Simulation summary

[HSE] bcc palladium: mean atomic volume = 15 Å³/atom [measured: Pd (Fm-3m): volume 14.71 Å³/atom (diffraction)]
[r²SCAN] Mg2PtPd3 (No. 65), (001) biaxial strain, ε_∥ = +2.25%, ε_⊥ = 0: average nearest-neighbor distance ⟨d_NN⟩ = 2.749 Å, distance from palladium to the closest atom in its first coordination shell = 2.706 Å, longest Pd bond length in the first coordination shell = 2.944 Å
[HSE] MgCd2Te3 (Cc), +1% uniaxial strain along [010]: cell parameter a = 7.957 Å, unit-cell edge length b = 13.98 Å, unit-cell edge length c = 7.964 Å, D_calc = 5.015 g/cm3, average nearest-neighbor distance ⟨d_NN⟩ = 2.812 Å, distance from cadmium to the closest atom in its first coordination shell = 2.841 Å
[r²SCAN+D3(BJ)] NbSn2S6 (No. 12), uniaxial strain ε = -3% along [001]: near-Fermi-level density of states (DOS, window half-width ≈ 0.2 eV) = 0.212 states/eV per atom, elastic strain energy = 2.277 meV/atom, uniaxial stress (tension positive) = -0.982 GPa
[HSE06+D3] ScTaS4 (P2/m): calculated bandgap = 0.7 eV
[GGA-PBEsol] Fe9Al2Pt (No. 164): formation energy per atom = -0.1 eV/atom
[BEEF-vdW] Co3Cu2AgIn2 (No. 160): calculated bandgap = 0.0 eV
[PET-OMat-S (machine-learned potential)] LaNiSn (P63/mmc): lowest q = 0 optical phonon frequency ν_opt (minus sign if imaginary) = -31.01 cm⁻¹
[GGA-PBEsol] Ba3SrPd4Te4 (C2) (remark: doubtful: the gap is so narrow that the bands may be inverted): m_h* (harmonic average over directions) = 0.402 m0
[r²SCAN+D3(BJ)] Bi2Sb2Se3Te3 (No. 166), ordered, space group R-3m, 20% unlike pairs (remark: doubtful: the gap is so narrow that the bands may be inverted): effective mass of electrons = 0.21 m0
[r²SCAN+D3(BJ)] Ca3Y3As2PS3 (No. 8) (remark: doubtful): effective mass of electrons = 0.30 m0
[GGA-PBEsol] FePb (No. 191), moments aligned ↑↑↓: calculated bandgap = 0.0 eV
[LDA] Heusler TiCo2Al, uniaxial strain ε = +3% along [001] (remark: doubtful): mean atomic volume = 12 Å³/atom
[r²SCAN] Ce2CuRuSi2 (No. 115) (remark: doubtful: the cell isn't fully relaxed): net magnetization = 0.5 μ_B/atom
[r²SCAN] MnFeZn4 (Immm): B_0 = 109 GPa
[r²SCAN] Zr5IrGa2 (No. 139): calculated bandgap = 0.0 eV
[r²SCAN] VNi5Cu2 (No. 139), +1.2% (001) biaxial strain: near-Fermi-level density of states (DOS, window half-width ≈ 0.2 eV) = 0.634 states/eV per atom, elastic strain energy = 1.741 meV/atom, direction-averaged in-plane stress σ_ip (positive for tension) = 2.197 GPa
[GGA-PBEsol] Gd3SbO3 (No. 12) (remark: not the ground state): near-Fermi-level density of states (DOS, window half-width ≈ 0.4 eV) = 1.838 states/eV per atom, near-E_F spin polarization = -96.03 %, largest atomic spin magnetic moment = 6.740 Bohr magnetons
[r²SCANh] SiC (P3m1): calculated bandgap = 1.9 eV [measured: SiC (phase not stated): band gap 2.3 eV (298 K, one of two polymorphs)]
[r²SCAN] ScWN3 (C2/m): effective mass of electrons = 0.52 m0
[r²SCAN+D3(BJ)] HfSnSe2Te2 (No. 6), -3% (001) biaxial strain: calculated bandgap = 0.0 eV
[r²SCAN] AgCu2SbSe4 (No. 121): cell parameter a = 5.849 Å, unit-cell edge length c = 11.30 Å, D_calc = 5.780 g/cm3, average nearest-neighbor distance ⟨d_NN⟩ = 2.459 Å
[MACE-MPA-0 (machine-learned potential)] Sr2IrPtO6 (No. 164): formation energy per atom = -1.6 eV/atom
[Stillinger-Weber (force field)] Cd5ZnSTe5 (No. 25): B_0 = 47 GPa
[LDA] MnTiSb2 (No. 164), parallel spins: net magnetization = 0.7 μ_B/atom
[PBEsol+DMFT] Cr2NiCu (No. 123), in the unit cell of Cr2PtCu: long-time d-shell moment in the paramagnet (maximum over sites) = 3.688 Bohr magnetons, largest unscreened (instantaneous) d-shell local moment = 3.900 Bohr magnetons
[r²SCAN] Pb2MgSTeSe (No. 8): B_0 = 39 GPa
[PBEsol+D3(BJ)] Cu2InAlO4 (P2/m): m_h* (harmonic average over directions) = 1.104 m0
[Stillinger-Weber (force field)] Cd3Zn3S2Se4 (No. 6), +1.6% (001) biaxial strain: mean atomic volume = 25 Å³/atom
[rev-vdW-DF2] tungstenite (tungsten disulfide) (No. 194): calculated bandgap = 1.1 eV [measured: band gap 1.35 eV (2H, bulk)]
[r²SCAN] IrSbP (No. 14), +1.6% (001) biaxial strain (remark: doubtful): m_h* (harmonic average over directions) = 0.452 m0
[GGA-PBEsol] magnesium orthosilicate (No. 122) (remark: without LO-TO splitting): highest phonon wavenumber at q = 0 (without LO–TO splitting) = 935 cm⁻¹ [measured: Mg2SiO4 (Fd-3m): highest zone-centre phonon 834 cm⁻¹ (Raman)]